formula	symmetry	case	functional	result	experiment
SnGeO4	Cmmm	+3% biaxial strain in the (010) plane, other dimensions held	rigid-ion Morse (force field)	minimum optical phonon frequency ω_min at the Γ point (imaginary modes negative) 117.7 cm⁻¹	-
TiZrCaSrO6	P-42c	+2% uniaxial strain along [001]	LDA	cell length a 5.432 Å; c-axis length 8.206 Å; calculated density 4.975 g/cm^3; average nearest-neighbour interatomic distance 2.076 Å; shortest center-to-vertex distance in the O coordination polyhedron 1.922 Å; distance from oxygen to the furthest atom in its first coordination sphere 2.054 Å	-
cubic CdRbCl3	Pm-3m	-	PET-OMAD-S (machine-learned potential)	average volume per atom 27.7 Å3/atom	CdRbCl3 (Pnma): volume = 26.90 Å³/atom (diffraction)
BiFeO3	R3c	at 5 GPa	CHGNet 0.3.0 (machine-learned potential)	K0 102 GPa	BiFeO3 (R3c) at ambient pressure: bulk modulus = 100 GPa (powder, synchrotron XRD in a diamond anvil cell at room temperature)
Sr2HfZrO6	P4/mcc	-	LDA	ΔHf -3.92 eV per atom	-
Sc4PO4Cl	C2/m	-	SevenNet-l3i5 (machine-learned potential)	K0 80 GPa	-
hcp Ru	P63/mmc	-0.8% biaxial strain in the (10-10) plane	PW91	electronic density of states near the Fermi level (within about 0.2 eV) 0.813 states/eV per atom; average electron speed at the Fermi level 6.741 10⁵ m/s; E_strained − E_unstrained 3.509 meV atom⁻¹; half-trace of the in-plane stress tensor (compression negative) -5.458 GPa	-
GeSc2TeS3	Imm2	+2.4% biaxial strain in the (001) plane	PET-OMat-S (machine-learned potential)	E_strained − E_unstrained 9.953 meV atom⁻¹; half-trace of the in-plane stress tensor (compression negative) 2.740 GPa	-